First-principles data

crystal  space group  case  experimental value  functional  remark  result
Ba₅O₁₈PbSr₂Ta₄  P-6  -  -  r2SCAN+rVV10  -  formation energy per atom -3.17 eV atom⁻¹
In₅P₄Sb  Imm2  -  -  DFT (PBEsol)  -  G_VRH 29.12 GPa; aggregate Young's modulus Y (VRH) 75.21 GPa; polycrystalline Poisson's ratio ν (Hill average) 0.291; Vickers hardness (empirical model) 4.397 GPa; longitudinal wave speed cL in a polycrystal 4.431 km/s; isotropic aggregate VS 2.405 km/s
K₂LiNaTe₄Zn₂  C222  -  -  DFT (PBEsol)  -  G_VRH 9.09 GPa; aggregate Young's modulus Y (VRH) 23.94 GPa; ω_max(Γ) of the simulation cell 348.1 cm^-1; enthalpy of mixing ΔH_mix from the I-4m2 end members KLiZnTe₂ and KNaZnTe₂ -0.737 meV atom⁻¹; polycrystalline Poisson's ratio ν (Hill average) 0.317; longitudinal wave speed cL in a polycrystal 2.810 km/s
NbRuIrCu  Pmmm  -  -  HSE06 hybrid DFT  -  DOS within ~0.2 eV of EF 0.664 states/eV per atom; ⟨vF⟩ 3.745 10⁵ m/s; G_VRH 110.7 GPa; aggregate Young's modulus Y (VRH) 291.9 GPa; polycrystalline Poisson's ratio ν (Hill average) 0.319; longitudinal wave speed cL in a polycrystal 5.589 km/s
zinc-blende AlN  -  under 6 GPa  AlN (P63mc) at ambient pressure: density 3.3 g/cm³ (ceramic, 99% purity); AlN (zincblende, F-43m) at ambient pressure: a = 4.38 Å  r2SCAN meta-GGA  -  unit-cell parameter a 4.328 Å; density 3.358 g/cm³; mean nearest-neighbour distance 1.874 Å; shortest bond length from N to its first coordination sphere 1.874 Å; maximum distance from N to its first-shell neighbors 1.874 Å; volumetric change -2.647 %
SeF6  Im-3m  at 8 GPa  -  r2SCAN+D3(BJ)  -  calculated band gap 5.29 eV
In5AlP4Sb2  P3m1  +1.5% uniaxial strain along [1-100]  -  HSE06 hybrid DFT  -  calculated band gap 0.00 eV
CsMg4PAs2  P4/mmm  -  -  vdW-DF3-opt1  -  directional harmonic mean hole mass ⟨1/mh*⟩⁻¹ 0.538 m0; G_VRH 22.76 GPa; aggregate Young's modulus Y (VRH) 55.06 GPa; stiffness matrix element C11 84.69 GPa; stiffness matrix element C12 16.17 GPa
KVOBr3Cl  P1  +0.75% biaxial strain in the (001) plane  -  DFT (PBEsol)  without LO-TO splitting  highest-frequency Γ mode without LO–TO splitting 959 cm^-1
CdZn3Se3Te  Cm  +3% uniaxial strain along [001], other dimensions held  -  DFT (PBEsol)  -  total energy per atom referenced to zero strain 5.582 meV atom⁻¹; uniaxial stress σ (positive in tension) 2.342 GPa
CoCuMo₆  Pm-3  -  -  DFT (PBEsol)  -  DOS within ~0.2 eV of EF 1.148 states/eV per atom; spin polarization near EF -19.57 %; G_VRH 102.5 GPa; aggregate Young's modulus Y (VRH) 271.6 GPa; stiffness matrix element C11 481.3 GPa; stiffness matrix element C12 146.1 GPa
AlCa₄InLa₂O₂  I4/mmm  -  -  AM05  doubtful: the cell and its end members may not have kept one structure  enthalpy of mixing ΔH_mix from the P4/mmm end members Ca₂LaAlO and Ca₂LaInO 0.855 meV atom⁻¹
Al₆As₂P₃Sb  Cm  -  -  r2SCAN meta-GGA  -  avg. NN distance at the Al site (4 neighbors) 2.453 Å
Nb₂NiRuSn₂  I-42d  -  -  DFT (PBEsol)  without LO-TO splitting  highest-frequency Γ mode without LO–TO splitting 249 cm^-1
scheelite-type BaO₄W  -  under biaxial strain of -3% in the (001) plane, other dimensions fixed  unstrained BaO4W (scheelite, I41/a): highest zone-centre phonon 926 cm⁻¹ (single crystal, 300 K, Raman scattering)  DFT (PBEsol)  without LO-TO splitting  highest-frequency Γ mode without LO–TO splitting 937 cm^-1
AuBaPb₃  I4mm  -  -  DFT (PBEsol)  -  min. optical phonon freq. at Γ (imag. as negative) 26.77 cm^-1